First-principles data

hybrid DFT (HSE06) gives As substituting for Se (next to 1 Be) in MgBeSe2 (Cm) (1 in 24) a calculated width of the largest electronic gap close to E_F of 1.786 eV, a calculated HOMO-LUMO energy gap ΔE_HL of 1.223 eV, a net μ_spin per cell of 1 μB and a largest local spin magnetic moment μ_spin of 0.302 μB.
PET-OMat-S (machine-learned potential) gives CaLaRh2Sn4 (P-1) a transverse wave speed c_T in a polycrystalline solid of 1.877 km s⁻¹ and a θ_D^el of 218.7 K.
MS-B86bl predicts that Cd substituting for Sn in NiAuSnSb (P3m1) (1 in 9) (remark: doubtful: it includes the strain energy of another functional's geometry) has a ΔE_sub of 0.38 eV.
DFT (r2SCAN) gives a P-on-C substitution (PC) (next to 5 Nb) in TiNbCN (P-6m2) (8.33% P) a density of states within about 0.4 eV of the Fermi energy of 0.477 states/eV per atom.
DFT (PBEsol) predicts that a Te-on-Cu substitution (TeCu) (site 1 of 2) in Cu3AsS4 (I-42m) (1 in 12) has a density of states within about 0.4 eV of the Fermi energy of 0.366 states/eV per atom.
DFT (r2SCAN) gives Zn substituting for Mn in SrMn2F6 (C2/m) (1 in 8) (remark: not the ground state) an a-axis length of 10.69 Å, a b-axis length of 4.072 Å, a c-axis length of 7.463 Å, a ⟨d⟩ from the doped site to its 6 NNs of 2.049 Å and a volumetric strain based on volume per atom of -0.880 %.
DFT (PBEsol) predicts that a neutral Mo vacancy (VMo) in Mo2Al (P-3m1) (27-atom cell, Al-rich) has a formation energy of 2.03 eV.
hybrid DFT (HSE06) predicts that the (110) surface of Sr3In4Ge2 (C2/m) (12.9 Å film) has a density of states within about 0.2 eV of the Fermi energy of 0.182 states/eV per atom.
vdW-DF predicts that the (100) surface of BaNiZnAs2 (I-4m2) (8.2 Å film) has a calculated electronic band gap of 0.00 eV.
BLYP predicts that a neutral O interstitial in Co5NiSe8 (I-4m2) (28-atom cell) has a density of states within about 0.4 eV of the Fermi energy of 0.624 states/eV per atom.
MACE-MPA-0 (machine-learned potential) predicts that a Cd-on-Ag substitution (CdAg) (next to 8 Ag and 4 Ga) in Ag6GaSn (P4/mmm) (1 in 24) has a ΔE_sub of -0.05 eV.
hybrid DFT (HSE06) gives a neutral O vacancy (VO) (site 2 of 4) in barium indate (Pmm2) (36-atom cell) a calculated width of the largest electronic gap close to E_F of 0.819 eV and a calculated HOMO-LUMO energy gap ΔE_HL of 0.736 eV. When Ba2In2O5 (Ima2) is measured, the optical gap is 2.94 eV (at an unstated temperature, by diffuse reflectance spectroscopy, on a polycrystal).
TASK gives a neutral H interstitial in BaCuSi2O6 (I4/mmm) (40-atom cell) a calculated width of the largest electronic gap close to E_F of 3.357 eV and a calculated HOMO-LUMO energy gap ΔE_HL of 0.704 eV.
PET-OMat-S (machine-learned potential) predicts that TiTa2NbC4 (P4/mmm) has a bulk elastic modulus of 291 GPa.
DFT (r2SCAN) gives a neutral Au vacancy (VAu) in Co2AuS4 (I41/amd) (28-atom cell, from the pure elements) a formation energy of 0.94 eV.
hybrid DFT (HSE06) gives a Ba-on-K substitution (BaK) in KLa2TaO6 (R3) (1 in 4) a ΔE_sub of -0.41 eV.